| formula | symmetry | system | functional | result | experiment |
|---|---|---|---|---|---|
| AgPtO2 | P2/m | - | HSE06 with spin-orbit coupling where it matters, over all directions | effective mass of electrons 0.59 mₑ | - |
| Gd6HNi12Si4 | Im-3m | - | r²SCAN | mass density 8.70 g/cc; cohesive energy (E_coh) 5.00 eV atom⁻¹; density of states at the Fermi level 0.586 per eV per atom | - |
| Ac3Rh2 | R-3 | - | r²SCAN | atomic volume 29.6 A^3/atom | - |
| Bi3MnNb12O36 | P1 | - | HSEsol | mass density 6.05 g/cc; energy relative to competing phases 34 meV/atom | - |
| HgRuSc2 | P4/mmm | - | r²SCAN | modulus of rigidity 47 GPa; Young's modulus 124 GPa | - |
| Rh36RuSn23 | R3 | - | r²SCAN | maximum local magnetic moment 1.85 μ_B; spontaneous magnetization 0.04 T; abs((N_↑ − N_↓)/(N_↑ + N_↓)) at E_F 0.00 %; energy of the lowest non-ferromagnetic order relative to the ferromagnetic state 10 meV per magnetic atom | - |
| BaCu2S2 | I4/mmm | - | HSE | calculated E_g (direct) 1.45 eV | BaCu2S2 (α, Pnma): band gap 2.3 eV |
| bismutocolumbite (BiNbO4) | - | - | r²SCAN | STH level depth 1.36 eV; self-trapping energy E_ST of a hole 0.332 eV | - |
| Cr5Si | Cmmm | - | r²SCAN | mass density 6.50 g/cc; energy relative to competing phases 44 meV/atom; cohesive energy (E_coh) 3.75 eV atom⁻¹; density of states at the Fermi level 0.78 per eV per atom | - |
| Ca3O32PtV12 | P1 | - | HSE | ΔH_f -2.48 eV atom⁻¹ | - |
| O48Pb16WZr15 | P1 | (121) surface | r²SCAN | surface energy 1.13 J/m² | - |
| Ba2Cu2Se5Zr | C2/m | - | an optimally tuned hybrid with spin-orbit coupling | calculated VBM–CBM gap 0.94 eV | - |
| VI2Br | C2/m | - | HSE | calculated VBM–CBM gap 1.41 eV | - |
| jacutingaite (HgPt2Se3) | - | - | r2SCAN+rVV10 | net magnetization 0.00 μ_B/atom | - |
| Ti6Sn2N | P-3m1 | (21-30) surface | r²SCAN | electron work function 3.78 eV | - |
| Cu8O40SiTi15 | P1 | - | HSE | calculated VBM–CBM gap 3.41 eV | - |
| Ag2GeHgS3Se | Cm | - | r²SCAN | mass density 5.77 g/cc; energy relative to competing phases 14 meV/atom; cohesive energy (E_coh) 2.96 eV atom⁻¹ | - |
| AsCdSb | P3m1 | (02-21) surface | r2SCAN+rVV10 | surface energy 0.54 J/m² | - |
| Sc2Si | Pnma | - | r²SCAN | maximum local magnetic moment 0.49 μ_B; spontaneous magnetization 0.35 T; abs((N_↑ − N_↓)/(N_↑ + N_↓)) at E_F 13 %; energy of the lowest non-ferromagnetic order relative to the ferromagnetic state 27 meV per magnetic atom | - |
| Lu2O7Sn2 | Fd-3m | - | DD-r2SCANH with spin-orbit coupling | energy by which the lowest direct gap exceeds the band gap with the DD-r2SCANH functional 0.00 eV | - |
| In2P4Sr3 | Pnnm | - | r²SCAN | net magnetization 0.00 μ_B/atom | - |
| HfNi4P2 | P42/mnm | - | r²SCAN | net magnetization 0.00 μ_B/atom | - |
| AlReSc | Cmcm | (021) surface | r²SCAN | surface energy 1.98 J/m² | - |
| Fe4Mg3O48P16Zn | P2 | - | r2SCAN+U | net magnetization 0.00 μ_B/atom | - |
| Ni2ZrGe | P63/mmc | (10-12) surface | r²SCAN | surface energy 2.03 J/m² | - |
| zavaritskite (BiFO) | - | - | r²SCAN | atomic volume 14.5 A^3/atom | volume 14.66 Å³/atom (diffraction) |
| rock-salt PbTe | Fm-3m | - | r²SCAN | mass density 7.96 g/cc; energy relative to competing phases -297 meV/atom; cohesive energy (E_coh) 3.05 eV atom⁻¹ | density 8.16 g/cm³ (altaite, 293 K), cohesive energy 465 kJ/mol (heats of formation) |
| C2ZnZr4 | Cmcm | - | r²SCAN | atomic volume 16.4 A^3/atom | - |
| NdNi3Ga2 | P-62m | - | r²SCAN | modulus of rigidity 44 GPa; Young's modulus 117 GPa | - |
| In4As3P | P-43m | interstitial Cl | r2SCAN+rVV10 | excess volume of the cell with one added Cl atom over the pristine cell 33.7 Å^3; change in total magnetization of the cell upon insertion of one Cl atom 0.00 μ_B | - |
| double perovskite IrLa2MgO6 | - | (111) surface | r²SCAN | surface energy 1.40 J/m² | - |
| Mg(OH)F | Pnma | - | r2SCAN+rVV10 | net magnetization 0.00 μ_B/atom | - |